First-principles data

- L21 ZrPd2In: PBEsol C44 67.05 GPa, Poisson's ratio (Hill) 0.388, polycrystalline P-wave velocity 4.572 km/s, transverse elastic wave velocity in the polycrystal 1.954 km/s, Debye temperature from elastic wave velocities 253.7 K [measured: Debye temperature = 236 K (Heusler, ceramic, calorimetric, specific heat)]
- cubic CsPbBr3: HSE06 C44 4.61 GPa, Poisson's ratio (Hill) 0.310, polycrystalline P-wave velocity 2.620 km/s, transverse elastic wave velocity in the polycrystal 1.375 km/s, Debye temperature from elastic wave velocities 131.3 K [measured: C44 = 2.45 GPa (at 420 K, by inelastic neutron scattering, on a single crystal)]